First-principles data

Crystal	Space group	System	Theory	Remark	Calculated band gap Eg [eV]	expt.
Cs2FCl	R-3m, #166	under biaxial strain of +1.2% in the (0001) plane	DFT-PBEsol	-	5.08	-
Ga3P2As	Cm, #8	Imm2-type ordering	PBE0@PBE	-	2.73	-
BaLa2ZrO6	P21/c	-3% uniaxial strain along [010], other dimensions held	DFT-PBE	-	2.56	-
SnSiO4	P2_1, #4	at a pressure of 1.5 GPa	mBJ	-	4.13	-
rock-salt lithium hydride	-	under biaxial strain of -3.6% in the (111) plane	GW (G0W0 from PBE)	-	4.76	-
Li12WMoN8	P-4m2	-	HSE06@PBE	-	4.18	-
AlGa3As4	P3m1, #156	under uniaxial strain of +1.5% in the [0001] direction, other dimensions fixed	PBE+D3+SOC	-	0.48	Ga0.75Al0.25As (alloy, F-43m): band gap = 1.81 eV (film, 300 K, direct, reflectivity)
SnZnO2	P21/m	-	DFT-PBE	-	0.88	-
Bi2Ag3SbSe6	P-3m1, #164	-	PW91	-	0.00	-
ZrSeTe	-	2D form	DFT (r2SCAN)	-	0.19	-
Mg2GeSiN4	I-4, #82	at a pressure of 10 GPa	DFT-PBEsol	-	3.44	-
SnSb2S2Te2	-	2D form	HSE06@PBE	doubtful: the k-points may have missed a band edge, or a crossing of bands	0.40	-
orthorhombic iridium monosilicide	-	+6.75% shear deformation between [100] and [010]	DFT-PBE	-	0.00	-
WMoTe4	C2/m, #12	under uniaxial strain of +3.6% in the [010] direction, other dimensions fixed	DFT (LDA)	-	0.69	-
hexagonal-diamond Ge	P63/mmc	+2.4% biaxial strain in the (0001) plane	LAK	-	0.00	-
beta-plumbic oxide	P4_2/mnm, #136	uniaxially strained by +1.6% along [110]	DFT (LDA)	-	0.00	unstrained PbO2 (β, P42/mnm): optical gap = 1.7 eV
PdF2-type magnesium difluoride	-	-	revPBE+D3(BJ)	-	6.78	MgF2 (P42/mnm): band gap = 12.4 eV (reflectance)
Co5Pd3	C2/m	-4.5% uniaxial strain along [010], other dimensions held	DFT-PBEsol	-	0.00	-
lanthanum(III) oxide	P6/mmm, #191	initial space group P-62m	DFT-PBEsol	-	1.40	La2O3 (P-3m1): band gap = 6.0 eV (approximate)
bismuth orthotantalate	Cmmm, #65	-	DFT (r2SCAN)	-	2.05	BiTaO4 (P-1): band gap = 2.77 eV (powder, UV-visible diffuse reflectance)
LiNa2CuS2	P-6m2	-	HSEsol	-	1.83	-
delafossite copper scandium oxide	R-3m, #166	-	hybrid DFT (HSE06)	-	3.70	optical gap = 3.88 eV (3-layer polytype, powder, UV-vis absorption spectra)
In3PAsSb	Imm2, #44	biaxially strained by +1.5% in the (001) plane, cell otherwise fixed	TPSS	-	0.00	-
LuYMg8Rb2Sb8	C2/m, #12	under biaxial strain of +2% in the (001) plane	DFT-PBEsol	-	0.31	-
Zr2PbMgO6	Pmm2, #25	-	DFT-PBEsol	-	2.73	-
Al3As2Sb	P3m1, #156	-	GW (G0W0 from PBE)	-	1.27	-
Ni2SbTe2	P6_3/mmc, #194	-	DFT (r2SCAN)	-	0.00	-
Mg2PCl	R3m, #160	-	PBE+D3(BJ)	-	0.29	-
ZrHfS4	P2/m, #10	-	HSE06@PBE	-	1.64	-
AlCuK4F8	C2/m, #12	-	DFT-PBEsol	-	1.13	-
Ta2Se3Te	P3m1	-	hybrid DFT (HSE06)	-	0.00	-
SnCdO2	P4mm, #99	at a pressure of 3 GPa	PBE+D3(BJ)+SOC	-	0.33	-